Computed values

formula  space group  case  theory  remark  result  experiment
zinc blende mercury telluride  -  +0.5% isotropic strain within the (110) plane  Stillinger-Weber (force field)  -  volume per atom 34 Å3/atom  unstrained HgTe (F-43m): volume = 33.85 Å³/atom (diffraction)
orthorhombic arsenic trifluoride (AsF₃)  #33  at 3 GPa  rVV10  -  min. optical phonon freq. at Γ (imag. as negative) 45.75 cm-1  -
rhombohedral Y₆MoO₁₂  #148  +3% [112̄0] uniaxial strain  DFT-HSE06  -  calculated E_g (direct) 3.713 eV  -
zircon-type lutetium orthovanadate  #141  +0.8% isotropic strain within the (001) plane  DFT-PBEsol  -  volume per atom 13 Å3/atom  unstrained LuVO4 (I41/amd): volume = 12.80 Å³/atom (298 K, diffraction)
Pt5IrGe2Si  Amm2  -  DFT-HSE06  -  D(E) averaged from about 0.2 eV below to about 0.2 eV above E_F 0.209 states/eV per atom  -
CrB-type VB  Cmcm  -  HISS  -  D(E) averaged from about 0.2 eV below to about 0.2 eV above E_F 0.193 states/eV per atom; average Fermi velocity 4.992 10⁵ m/s  -
Ti4IrAg  P4/mmm  -  DFT-r2SCAN  without LO-TO splitting  top zone-centre optical mode 348 cm-1  -
orthorhombic LiAgS  #67  -  DFT-r2SCAN  -  ε_∞ (isotropic average) 5.228; static refractive index n(0) averaged over directions 2.286  -
monoclinic CaSrSb₂As₂  #6  -  MACE-MPA-0 (machine-learned potential)  -  G_Hill 19.14 GPa; aggregate Young's modulus Y (VRH) 48.74 GPa; isotropic Poisson ratio (VRH) 0.274; polycrystalline longitudinal elastic wave velocity v_l 3.436 km s⁻¹; S-wave velocity of the polycrystalline material 1.918 km s⁻¹; Debye temperature from elastic wave velocities 210.1 K  -
SrTiBr6  R-3m  -  PET-MAD-S 1.6 (machine-learned potential)  without LO-TO splitting  top zone-centre optical mode 261 cm-1  -
monoclinic ordered Ga₀.₄Al₀.₆As  #8  uniaxial strain ∥ [100]: -2.4%, transverse dimensions constant  SevenNet-0 (machine-learned potential)  -  energy difference ΔE with respect to the unstrained lattice 4.956 meV/atom; σ_uniaxial (tensile > 0) -2.834 GPa  -
GeSn3S7Se  P3m1  -  r2SCAN+rVV10  -  ΔH_f -0.5 eV per atom  -